Within r2SCAN+rVV10, MgCa₃O₈ (R3̄) (remark: doubtful: it includes the strain energy of another functional's geometry) is found to have an E_form of -2.1 eV atom⁻¹. Within HSE12, a sheet of ZrSe2 (P63mc) (1 layer) is found to have a theoretical Eg^dir of 2.184 eV and a directional harmonic mean hole mass ⟨1/mh*⟩⁻¹ of 0.199 m₀. When bulk ZrSe2 (P-3m1) is measured, the smallest direct gap is 1.61 eV. The (001) surface of V (Im-3m) (10.4 Å film) was studied in DFT-LDA, where its vacuum work function equals 4.0 eV. When V (Im-3m) is measured, the work function is 4.3 eV. The (100) facet of RhRu₃ (Imm2) (4.0 Å film) was studied in DFT (PBEsol), where its γ_surf equals 3.4 J m⁻². Ni₄TiZr₂Ge₄ (Immm) was studied in MACE-MPA-0 (machine-learned potential), where its bulk modulus K equals 155 GPa. Within DFT (PBEsol), the (001) facet of Sn₆Cu₃Co (P2₁/c) (18.2 Å film) is found to have an electronic DOS in a window of about ±0.2 eV centered on the Fermi energy of 0.467 states/eV per atom. Ge₂SeTe (Pmc2₁) was studied in MS2 (remark: doubtful: it includes the strain energy of another functional's geometry), where its E_form equals -0.1 eV atom⁻¹. A neutral vacant bromine site (Va(Br)) (site 1 of 2) in ReCs₂FBr₅ (I4mm) (36-atom cell, from the pure elements) was studied in DFT (PBEsol) (remark: not the ground state), where its defect formation energy equals 2.9 eV. Within MACE-MPA-0 (machine-learned potential), a neutral vacant vanadium site (Va(V)) in VHf₄C₅ (I4/mmm) (50-atom cell, from the pure elements) is found to have a defect formation energy of 4.5 eV. The (110) facet of Pt₃Rh₂ (I4/mmm) (7.7 Å film) was studied in BEEF-vdW, where its vacuum work function equals 5.6 eV. TiZr₃N₄ (I4/mmm) was studied in BEEF-vdW, where its electronic DOS in a window of about ±0.4 eV centered on the Fermi energy equals 0.425 states/eV per atom. Fe substituting for Mn in MnAl12 (Im-3) (1 in 4) was studied in DFT (PBEsol), where its substitutional energy equals 0.0 eV.